Sn5Ge3Pb4 (P3m1) by DFT-LDA → D(E) averaged from about 0.4 eV below to about 0.4 eV above E_F 0.258 states/eV per atom
GeSn2C2 (R3m) by rVV10 → mean atomic volume 18.6 Å3/atom
AgLiH2 (Pmn2_1) by SevenNet-0 (machine-learned potential) → E_form -0.09 eV atom⁻¹
NbBiLi2Se6 (P4/m), 0.5 GPa by CHGNet 0.3.0 (machine-learned potential) → mean atomic volume 26.9 Å3/atom
C15b AuBe5 by r2SCAN meta-GGA → mean atomic volume 9.6 Å3/atom; vs experimental value: volume 9.44 Å³/atom (diffraction)
Ga3AsSb2 (Imm2), +2.4% biaxial strain parallel to (001), zero out-of-plane strain by MACE-MPA-0 (machine-learned potential) → ΔE vs. the undeformed cell 10.26 meV per atom, average in-plane stress (tensile positive) 2.356 GPa
ZrTaSi (Ima2) by r2SCAN meta-GGA → mean atomic volume 17.5 Å3/atom
Fe2LaP2 (I4/mmm), (001) plane strained biaxially by -0.8% by DFT (PBE) → out-of-plane strain ε_⊥ for the (001) orientation 1.122 %
ZnMn2S3 (Immm), under uniaxial strain of +3% in the [001] direction by DFT (PBEsol) (remark: not the ground state) → mean atomic volume 15.8 Å3/atom
Ca3Zn6As3BiP2 (P31m) by DFT (PBEsol) → computed smallest direct gap 0.372 eV
MoTiSi4 (Amm2) by DFT (PBEsol) → D(E) averaged from about 0.2 eV below to about 0.2 eV above E_F 0.587 states/eV per atom
Cd2BaP2 (P-3m1) by r2SCAN meta-GGA → lowest q = 0 optical phonon frequency ν_opt (minus sign if imaginary) 68.99 1/cm